Simulation summary

Within HSE, Sc3RhO6 in Ia-3 is found to have a theoretical E_g of 3.13 eV.
Within r²SCANh, YBi3Si6O18 in P3 is found to have an average volume per atom of 13.5 Å³/atom.
Within G0W0 from r²SCAN, AlGeTe₃ in P3̄1m, no. 162 is found to have a theoretical QP gap at the G0W0 level of 1.89 eV.
Within r²SCAN+rVV10, BaPdGe₂ in Cmcm, no. 63 is found to have an average volume per atom of 23.2 Å³/atom.
Within r²SCAN, La₇GaNb₂₄O₇₂ in Cm, no. 8 is found to have an average volume per atom of 14.0 Å³/atom.
Within r²SCAN, Nb₃Ga₂ in P4/mbm, no. 127 is found to have a modulus of rigidity (G) of 107 GPa and an elastic modulus of 267 GPa.
TlNdTe2 in R-3m was studied in r²SCAN+rVV10, where its average volume per atom equals 36.1 Å³/atom.
The (211) surface plane of Bi₂MgS₄ in Fd3̄m, no. 227 was studied in r²SCAN+rVV10, where its E_surf equals 0.50 J/m².
Within derived from HSE06, and from the study of self-trapping (r²SCAN, with the carrier's self-interaction removed), with any spin-orbit correction, α-BiNbO₄ is found to have a theoretical E_g (incl. any SOC shift) − STH level depth of 2.73 eV.
Within r²SCAN, Ca in dilute solid solution in Ti₈C₂N in C2/m, no. 12 is found to have a solution energy of Ca relative to its pure element of 2.89 eV, an enthalpy of dissolution per Ca atom at saturation of 2.89 eV and a volume change per Ca solute atom of 9.1 Å3.
Y₂Pd₆Sn in P3̄m1, no. 164 was studied in r²SCAN+rVV10, where its modulus of rigidity (G) equals 21 GPa and its elastic modulus equals 60 GPa.
The (121) surface plane of tetragonal MnV₂O₄ in I4₁/amd, no. 141 was studied in r²SCAN (remark: may be polar), where its E_surf equals 1.51 J/m².
Within G0W0 from r²SCAN (with r²SCAN's spin-orbit coupling added), o-Zr₃N₄ is found to have a theoretical minimum direct band gap (G0W0+SOC) of 1.96 eV and a lowest direct bandgap relative to the fundamental bandgap (one-shot GW with spin-orbit interaction) of 0.02 eV.
Ga32O47Te in C2 was studied in B3LYP, where its formation energy from the elements equals -1.83 eV/atom.
The (111) surface of ZrSnO4 in P2/c was studied in r²SCAN, where its E_surf equals 1.35 J/m².
Measurements on NbRhSn (F-43m) find a volume of 19.21 Å³/atom (diffraction). NbRhSn in F-43m was studied in r²SCAN+rVV10, where its average volume per atom equals 19.4 Å³/atom.
The (101) surface plane of PrRu₂B in Pnma, no. 62 was studied in RPBE (remark: on (101), with the saddle 0.21 eV below the gas), where its E_a(N₂(g) dissociative adsorption, RPBE) equals 0.00 eV.
A Mn-for-Sn substitution (Mn_Sn) in Ag₂CdSnSe₂S₂ in C2, no. 5 was studied in the study of a defect (r²SCAN+rVV10, along one configuration coordinate), where its full width at half-maximum (FWHM) of the defect-related PL band at 300 K equals 0.16 eV.
Within HSE, Tm₆WO₁₂ in R3̄, no. 148 (remark: 4f levels left out) is found to have a theoretical minimum vertical gap between the valence and conduction bands of 4.51 eV.
Within r²SCAN, Cu₈InGa₇O₁₆ in P1, no. 1 is found to have a r2SCAN electronic dielectric constant of 7.26.
The (101̄10) surface plane of Hf₄TiN₅ in R3̄m, no. 166 was studied in RPBE, where its RPBE ΔE_ads(*H) equals -0.48 eV, its ΔE_OH* (RPBE) equals -1.72 eV and its RPBE adsorption energy of H relative to that of OH equals 1.24 eV.
SrLaO2(O2) in Amm2 was studied in r²SCAN+rVV10, where its magnetic moment equals 0.00 Bohr magnetons per atom.
Within r²SCAN, against HSE06's band edges, an O vacancy defect (Vac_O) in MgAl₂O₄ spinel in Fd3̄m, no. 227 is found to have a donor transition level below the conduction band minimum of 3.03 eV and a depth of the deepest CTL from the closest band edge of 3.21 eV.
Within r²SCAN, the (010) surface plane of Hf₂ZrC₂ in C2/m, no. 12 is found to have an E_surf of 2.73 J/m².